First-principles data

- germanium telluride, (11-20) film, thickness of about 8 Å, with substitution of the outermost Ge by Cd: hybrid DFT (HSE06) theoretical energy gap 1.07 eV
- Fe2CoAl [P4/mmm], (110) surface, 3.8 Å film: DFT (PBEsol) theoretical energy gap 0.00 eV
- Sr3HfTi2O9 [P-3m1]: HSEsol theoretical energy gap 3.62 eV
- (11-20) gallium(III) sulfide surface [R-3c], t_film = 6.2 Å: r2SCAN+D3(BJ) theoretical energy gap 1.55 eV [expt.: bulk Ga2S3 (monoclinic, Cc): band gap 3.05 eV (single crystal, 300 K, thermoreflectance)]
- TiCrH [Amm2], (010) surface, 6.4 Å film: PW91 (remark: doubtful) theoretical energy gap 0.00 eV
- (11-20) SrCd2PSb surface [P3m1], t_film = 4.5 Å: vdW-DF-cx theoretical energy gap 1.18 eV
- IrCoSi2 [P2_1]: HSEsol (remark: doubtful: the gap is so narrow that the bands may be crossed or inverted) theoretical energy gap 0.11 eV
- MgO, (10-10) film, about 12 Å thick: DFT (PBE) theoretical energy gap 3.14 eV
- WRe, (010) film, approx. thickness: 9 Å, orientation: {110} (parent cubic basis): DFT-LDA theoretical energy gap 0.00 eV
- (11-20) SnSi2Ge3 surface [P3m1], H-passivated thin film, t = 6.1 Å: DFT (PBEsol) theoretical energy gap 1.39 eV
- SnSSe [C2/m], sheet, 2-layer: HSE06@PBE theoretical energy gap 1.48 eV [expt.: SnSSe (alloy, P-3m1): band gap 1.59 eV (nanostructure, diffuse reflectance)]
- (10-10) trigonal lithium hexafluorozirconate surface, t_film = 4.3 Å: LAK theoretical energy gap 7.55 eV
- Sr2AlGaSi2H2 [Pm]: SCAN theoretical energy gap 0.60 eV
- (11-20) zinc silicon nitride surface [P3m1], t_film = 4.6 Å: HSE06@PBE theoretical energy gap 2.53 eV
- CdZnSeS [I212121]: GLLB-SC theoretical energy gap 2.06 eV [expt.: Cd0.5Zn0.5S0.5Se0.5 (wurtzite, P63mc): band gap 2.45 eV (film, 300 K, optical transmission)]
- zinc-blende gallium arsenide: GW (G0W0 from PBE) theoretical energy gap 0.92 eV [expt.: band gap 1.35 eV (direct)]
- (010) In3Al2PAs4 surface [Cm], t_film = 4.2 Å: HSE03 theoretical energy gap 2.28 eV
- titanium dioxide(B) [C2/m], (100) surface plane, t_film = 17.6 Å: vdW-DF-cx theoretical energy gap 2.75 eV [expt.: TiO2 (TiO2 (B), C2/m): band gap 3.0 eV (n-type)]
- wurtzite aluminum phosphide: revPBE+D3(BJ) theoretical energy gap 2.17 eV [expt.: AlP (F-43m): band gap 2.45 eV (300 K)]
- γ-lithium aluminate: HSE06@PBE theoretical energy gap 6.32 eV
- alpha-cristobalite GeO2 [P41212], (001) surface, 7.3 Å film: HSE06@PBE theoretical energy gap 3.72 eV [expt.: bulk GeO2 (rutile, P42/mnm): band gap 4.68 eV (10 K, optical absorption)]
- rock-salt lithium chloride: DFT (r2SCAN) theoretical energy gap 7.53 eV [expt.: band gap 9.5 eV (NaCl structure, approximate value)]
- (110) lithium fluoride surface [Fm-3m], t_film = 12.9 Å: HSE06@PBE theoretical energy gap 8.05 eV [expt.: bulk LiF (Fm-3m): band gap 13.7 eV (single crystal, direct)]
- In3Se2S [Cm]: r2SCAN+D3(BJ) theoretical energy gap 0.97 eV